First-principles data

As measured, HInO2 (Pmn21) has an optical gap of 3.7 eV (at an unstated temperature, by diffuse reflectance, on a powder). According to PBE0@PBE, the (100) surface plane of HInO2 (space group Pmn2_1, no. 31) (film 5.0 angstroms in thickness) has a calculated smallest direct gap of 3.806 eV.
According to WC, Co2NiRh3 (space group R32, no. 155) (remark: doubtful: it includes the strain energy of another functional's geometry) has an energy of mixing from RhCo and RhNi in the P-6m2 structure of -4.093 meV/atom.
In the lab, undoped MoNa2O4 (Fd-3m) shows an optical gap of 4.57 eV (absorption edge from [F(R)hv]^2 plot, UV-Vis diffuse reflectance). According to HSE06, a neutral Mo vacancy defect (VMo) in cubic MoNa2O4 (cell size N_atoms = 28) has a calculated widest gap near the Fermi level of 3.017 eV, a calculated gap between filled and empty levels of 3.017 eV, a net spin moment of the cell of 6 μB and a largest spin moment on one atom of 1.388 μB.
According to r2SCAN, a neutral Zr vacancy defect (VZr) in Al2Sb2TiZr (space group F222, no. 22) (cell size N_atoms = 36) has a density of states within about 0.4 eV of the Fermi level of 0.489 states/eV per atom.
According to PBEsol, the (11-20) surface of Al5N2P2As (space group R3m) (7.1 Å film) has an electron affinity of 3.96 eV.
According to LDA, the (001) surface plane of Al3Ru2 (space group I4/mmm, no. 139) (film 21.5 angstroms in thickness) has a work function of 3.48 eV.
At the PW91 level, the (111) surface plane of Cu3Au-type Pt3Zn (film 4.5 angstroms in thickness) shows a density of states within about 0.2 eV of the Fermi level of 1.056 states/eV per atom.
At the PBE level, the (010) surface plane of IrSi2Ti (space group P2_1/m, no. 11) (film 8.0 angstroms in thickness) shows a density of states within about 0.2 eV of the Fermi level of 0.623 states/eV per atom.
At the HSE03 level, a sheet of SSe3Sn2 (remark: doubtful) shows an electron affinity of 5.22 eV.
At the GFN1-xTB (tight binding) level, Al4P2NAs (space group Pm) shows a shear modulus (Hill average) of 31.35 GPa, a Young's modulus (Hill average) of 81.99 GPa, a highest zone-centre vibration of the computed cell of 451.0 cm⁻¹, a Poisson's ratio (Hill average) of 0.308, a Vickers hardness (empirical estimate) of 4.733 GPa and a longitudinal speed of sound in a polycrystal of 6.350 km/s.
As measured, bulk GaSb (ZnS type, F-43m) has a band gap of 0.7 eV (298 K). At the RPBE+D3 level, the (100) surface plane of GaSb (space group I-4m2, no. 119) (film 8.3 angstroms in thickness) shows a calculated band gap of 0.00 eV.
At the LDA level, Pt at the Co position (PtCo) (site 2 of 2) in Co3NiSi8 (space group Pmmm, no. 47) (site fraction 1/6) shows a lattice constant a of 3.782 Å, a lattice constant b of 5.349 Å, a lattice constant c of 7.571 Å, a mean distance from the doped site to its 8 nearest neighbours of 2.443 Å and a change in volume per atom of 3.140 %.